DFT results

Crystal & Space group & Case & Functional & Remark & Result & expt. \\
\hline
BaLiCuAs2 & P4/nmm & - & HSE03 & - & theoretical band gap 0.00 eV & - \\
ZrMo2O8 & C2/m & - & PBEsol & - & median energy of the optical transitions 6.153 eV & - \\
ordered Hf0.5Zr0.5Ga & I4_1md & (110) surface, 4.1 Å thin film & HSE06 & doubtful: it includes the strain energy of another functional's geometry & surface energy 1.82 J/m2 & - \\
ordered GeS0.5Se0.5 & P3m1 & As_Se center, sublattice concentration 1/9 & rVV10 & - & substitution energy 0.82 eV & - \\
LaNiO3 & R-3c & - & PBEsol & - & density of states within about 0.4 eV of the Fermi level 0.423 states/eV per atom; largest spin moment on one atom 0.000 μB & - \\
Sr2ZnWO6 & I4/m & - & HSE06 & - & volume 12.5 Å³/atom & Sr2ZnWO6 (Fm-3m): volume = 12.59 Å³/atom (diffraction) \\
MgPd7As2Te2 & I4/mmm & Te_Pd^× center (6-fold site), supercell size: 24 atoms & r2SCAN & - & mean outward shift of the defect site's first shell of neighbours 0.107 Å; largest shift of a host atom 0.500 Å & - \\
TiAl3N4 & I4/mmm & - & LDA & - & density of states within about 0.4 eV of the Fermi level 0.270 states/eV per atom & - \\
Er2O2Se & P-3m1 & - & HISS & - & net magnetic moment 1.20 μB/atom & - \\
V4SnC2Se & P-6m2 & - & HSE06 & - & density of states within about 0.4 eV of the Fermi level 0.354 states/eV per atom & - \\
Ga4Al2PAs5 & Pm & - & PBEsol+D3(BJ) & - & theoretical widest gap near the Fermi level 1.202 eV; theoretical gap between filled and empty levels 1.202 eV & - \\
Ba3Hf3As5P & Cm & - & HISS & - & density of states within about 0.4 eV of the Fermi level 0.076 states/eV per atom; energy of mixing from BaHfAs2 and BaHfP2 in the R-3m structure 1.694 meV/atom & - \\
ScIn2AlGaN5 & Cm & - & HSE06 & - & bulk modulus 165 GPa & - \\
CsLaTe2 & P6_3/mmc & Va_Cs^× center, relative to the pure elements, supercell of 32 atoms & SevenNet-0 (machine-learned potential) & - & formation energy 2.00 eV & - \\
BaCu4O4 & P4/nbm & - & HSEsol & - & largest spin moment on one atom 0.446 μB & - \\
WMoSeTe3 & P3m1 & Sb substituting for W (next to 6 Se), 12.5% Sb & HSE06 & doubtful: the moment doesn't fit the electron count, so bands are partly filled on this k-mesh & theoretical widest gap near the Fermi level 0.252 eV; theoretical gap between filled and empty levels 0.000 eV; net spin moment of the cell 0.500 μB; largest spin moment on one atom 0.109 μB & - \\